Crystal; Space group; System; expt.; Functional; Remark; Result
SmIr3P; I4mm; -; -; DFT (r2SCAN); -; formation energy from the elements -0.87 eV/atom
triclinic C5H4O2N4; P-1, No. 2; C-on-N antisite defect (C_N); -; the study of a defect (r2SCAN+rVV10, against HSE06's band edges); -; defect formation energy for a midgap Fermi level, minimized over the allowed atomic chemical potentials -0.83 eV
hexagonal Ni12Pt2Si7; P-6, No. 174; -; -; DFT (r2SCAN); -; net spin moment 0.00 μ_B/atom
orthorhombic NbWSi (101); Pnma, No. 62; -; -; DFT (r2SCAN); -; work function 4.24 eV
triclinic ordered Zr0.75Ti0.25O2; P1, No. 1; -; -; hybrid DFT (HSE06); -; calculated energy gap 4.95 eV
MnPd5Si; P4/mmm; (001) surface; -; DFT (r2SCAN); -; "DFT-r2SCAN adsorption energy of atomic oxygen 0.17 eV; r2SCAN Ead(CO) -1.21 eV; E_ads(O) − E_ads(CO) (r²SCAN) 1.382 eV"
orthorhombic Y2Ti3O9; Pnma, No. 62; -; -; the study of doping limits (r2SCAN, against HSE06's band edges); -; "n-type pinning energy below the CBM 0.06 eV; p-type dopability limit above the valence band edge 2.49 eV"
Pb8In15SbO40; Cm; -; -; DFT (r2SCAN); -; formation energy from the elements -1.46 eV/atom
tetragonal Mg36MoIr17; P4/mmm, No. 123; no spin; -; DFT (r2SCAN); -; "ρ 7.77 g/cm^3; cohesive energy 3.78 eV/atom; density of states at the Fermi energy 0.333 per eV per atom"
hexagonal NdMgGa (11-21); P-62m, No. 189; -; -; the study of adsorption in HSE06 (starting from r2SCAN's structures); -; Cl adsorption energy (HSE06) -2.796 eV
tetragonal Ho2MgGe2 (211); P4/mbm, No. 127; -; -; DFT (r2SCAN); -; work function 3.63 eV
BaSnS2; P21/c; (100) surface; -; DFT (r2SCAN); -; E_surf 0.35 J m⁻²
orthorhombic BaPbGeO4; P212121, No. 19; -; -; hybrid DFT (HSE06); -; formation energy from the elements -1.99 eV/atom
Pd2Pt; P-3m1; (01-11) surface; -; DFT (r2SCAN); -; work function 5.34 eV
monoclinic PrGd7Ga8O24 (120); Cm, No. 8; -; -; DFT (r2SCAN); -; E_surf 1.37 J m⁻²
monoclinic ordered TiGe0.75Si0.25 (012); P21/m, No. 11; -; -; DFT (r2SCAN); -; work function 4.06 eV
tetragonal Hf2Ni2Pd; I4/mmm, No. 139; -; -; DFT (r2SCAN); -; "shear elastic modulus 56 GPa; elastic modulus 152 GPa"
HgGa4Sb4Te; R3m; -; -; r2SCANh; -; formation energy from the elements -0.26 eV/atom
orthorhombic Y3Cu11 (100); Immm, No. 71; -; -; DFT (r2SCAN); -; work function 3.93 eV
orthorhombic Y3C; Immm, No. 71; -; -; optB86b-vdW; -; "sliding barrier ΔE_slide 13.96 meV/Å^2; barrier height for layer gliding (at the higher-barrier gap where there are two) 13.96 meV/Å^2"
pyrophanite (MnTiO3); -; -; -; r2SCAN+U (on a learned potential's structures, which DFT didn't relax again where its forces were small, with any size correction from that potential's own relaxations); -; activation barrier for oxygen vacancy migration in three dimensions 1.56 eV
orthorhombic SrIn2O4; Pnma, No. 62; -; band gap 3.8 eV (orthorhombic, powder, UV-vis diffuse reflectance); G0W0 with the Bethe-Salpeter equation (from r2SCAN); -; "calculated optical band gap (G0W0-BSE) 3.70 eV; lowest zero-momentum exciton energy EX (G0W0/BSE) 3.75 eV; calculated excitonic binding energy entering the optical bandgap 0.22 eV"
monoclinic LaMo5O8; P21/c, No. 14; -; -; hybrid DFT (HSE06); the magnetic order is undecided; net spin moment 0.00 μ_B/atom
RbSnO(AsO4); Pna21; -; -; DFT (r2SCAN); -; cell volume per atom 15.9 A^3/atom